compound & symmetry & measured & functional & result \\
\hline
BiSeBr & Pnma, #62 & density = 6.94 g/cm³ (298 K, X-ray), a = 8.214, b = 4.108, c = 10.477 Å (powder XRD, on the paper's own axes) & LDA & D$_{calc}$ 7.312 g/cm^3; mean distance to the closest neighbouring atom 2.842 Å; unit-cell parameter a 8.000 Å; cell parameter along the b axis 4.055 Å; lattice constant c 10.30 Å; avg. NN distance at the Br site (2 neighbors) 3.043 Å \\
Sb$_{2}$Os$_{2}$O$_{7}$ & Fd-3m, #227 & - & r²SCAN & D$_{calc}$ 9.289 g/cm^3; mean distance to the closest neighbouring atom 2.055 Å; unit-cell parameter a 10.17 Å; avg. NN distance at the Sb site (2 neighbors) 2.202 Å \\